Simulation summary

1. TaNb4Mo (Cmmm), +2% uniaxial strain along [100], other dimensions held: PET-OMAD-S (machine-learned potential) strain energy 4.805 meV/atom, applied uniaxial stress (σ > 0 for tension) 4.438 GPa
2. SrLaAgSeTe2 (Cmcm): r²SCAN hole conductivity effective mass (directional harmonic mean) 0.546 m_0
3. distrontium cuprate (Sr2CuO3) (Immm), under biaxial strain of -1% in the (010) plane: LDA volume per atom 13.6 A^3/atom; vs lab value: unstrained Sr2CuO3 (Immm): volume 14.54 Å³/atom (diffraction)
4. Ta4Nb (R-3m): GGA-PBEsol density of states N(E) averaged over approximately EF ± 0.2 eV 1.296 states/eV per atom, G_Hill 65.21 GPa, E_Hill 176.7 GPa, elastic stiffness coefficient c11 289.6 GPa, elastic stiffness coefficient c12 160.8 GPa, elastic stiffness coefficient c13 158.5 GPa